Calculated properties

According to DFT-PBE, a (111) film of TiPt3 (about 9 Å thick, with Ni for the outermost Pt) has an electron work function of 4.60 eV.
At the rVV10 level, a (110) slab of zinc-blende TlBi (19.4 Å slab) shows an electron work function of 4.35 eV.
At the DFT (LDA) level, a (10-10) slab of Pb5Sb (R32) (5.2 Å slab) shows an electron work function of 4.26 eV.
According to DFT-PBEsol, a (001) slab of CoWP (Pnma) (13.4 Å slab) has an electron work function of 4.40 eV.
At the vdW-DF-C09 level, a (100) slab of WRuN (P4/nmm) (7.1 Å slab) shows an electron work function of 4.50 eV.
At the r2SCAN+D3(BJ)-ATM level, the (100) surface of Nb2MoN3 (Cmcm) (8.8 Å film) shows an electron work function of 3.93 eV.
In experiments on NiAl (CsCl structure (B2), Pm-3m), the work function is 4.81 eV ((110) face, photoemission low-energy cutoff). At the DFT-PBEsol level, a (10-10) slab of nickel monoaluminide (R-3m) (6.2 Å slab) shows an electron work function of 4.38 eV.
According to DFT-PBE, a (110) thin film of Li2AgCd (approximately 9 Å thick) has an electron work function of 3.77 eV.
At the r2SCAN+rVV10 level, a (100) thin film of BaIn4 (≈7 Å thick, In → Al substitution at the outermost In sites) shows an electron work function of 3.80 eV.
At the DFT-PBEsol level, a (001) thin film of Ti3GaAl2 (approximately 14 Å in thickness, {101}-oriented in the parent tetragonal frame, tin in place of the outermost aluminum) shows an electron work function of 4.11 eV.
At the DFT-r2SCAN level, a (110) slab of PtAgCu2 (Pmm2) (6.6 Å slab) (remark: doubtful) shows an electron work function of 4.84 eV.
According to DFT-PBE, a (100) slab of YNi2Si2 (I4/mmm) (6.0 Å slab) has an electron work function of 4.19 eV.
At the DFT-PBE level, a (11-20) slab of germanium carbide (R-3m) (13.0 Å slab) shows an electron work function of 4.42 eV.
According to DFT (LDA), a free-standing 2D crystal of zirconium ditelluride (P-3m1) (1-layer-thick film) has an electron work function of 5.10 eV.
At the r2SCAN+D3(BJ) level, a free-standing 2D crystal of SbAsP2 (P1) (3-layer-thick film) (remark: doubtful) shows an electron work function of 3.65 eV.
At the DFT-PBE level, a (001) slab of FeB-type titanium monosilicide (Pnma) (5.0 Å slab) shows an electron work function of 4.31 eV.
At the DFT-PBE level, a (111) thin film of potassium (≈12 Å thick, K → In substitution at the outermost K sites) shows an electron work function of 2.29 eV.
According to DFT-PBE, Cd on the Tl site (CdTl) in a sheet of TlGaSSe (25% Cd doping) (remark: doubtful) has an electron work function of 5.62 eV.
At the DFT-PBEsol level, a (001) slab of MnAu2 (I4/mmm) (8.7 Å slab) shows an electron work function of 4.92 eV.
According to DFT (LDA), the (100) surface of ZrTiSi2 (Pmn21) (3.7 Å film) has an electron work function of 4.00 eV.
At the PBE+D3 level, a (10-10) film of AuCuSn2 (about 8 Å thick, with In for the outermost Sn) shows an electron work function of 3.93 eV.
At the DFT-PBE level, a (0001) slab of D019 NbCo3 (8.3 Å slab) shows an electron work function of 4.95 eV.
According to DFT-PBE, a (001) slab of RuPtGeSi (P21) (4.9 Å slab) has an electron work function of 4.49 eV.
According to WC, a (100) slab of WMoGe2Si2 (C2/m) (12.0 Å slab) has an electron work function of 4.48 eV.
According to DFT-PBE, the (010) surface of SrPb (Cmcm) (12.4 Å film) has an electron work function of 2.34 eV.
According to DFT-PBEsol, a neutral Ga-on-Se antisite (GaSe) (site 1 of 3) in a sheet of Al5Ga3Te4Se4 (cell size N_atoms = 32) (remark: doubtful) has an electron work function of 4.73 eV.
At the revPBE level, a (010) slab of MnP-type platinum monogermanide (Pnma) (3.7 Å slab) shows an electron work function of 4.64 eV.
At the DFT-PBEsol level, a free-standing 2D crystal of HfSn2Te3S2Se shows an electron work function of 5.53 eV.
At the DFT-PBEsol level, a (010) thin film of TiAl2 (≈12 Å thick, Al → Ir substitution at the outermost Al sites) shows an electron work function of 4.18 eV.
At the r2SCAN+SOC level, the (001) surface of W4Mo3 (I4/mmm) (11.0 Å film) shows an electron work function of 4.10 eV.
According to DFT (LDA), a (001) slab of Co2Al5 (C2/m) (17.8 Å slab) has an electron work function of 4.27 eV.
According to PBE+D3(BJ), a free-standing 2D crystal of Hf3TaSSe7 (Cm) (1-layer-thick film) has an electron work function of 4.97 eV.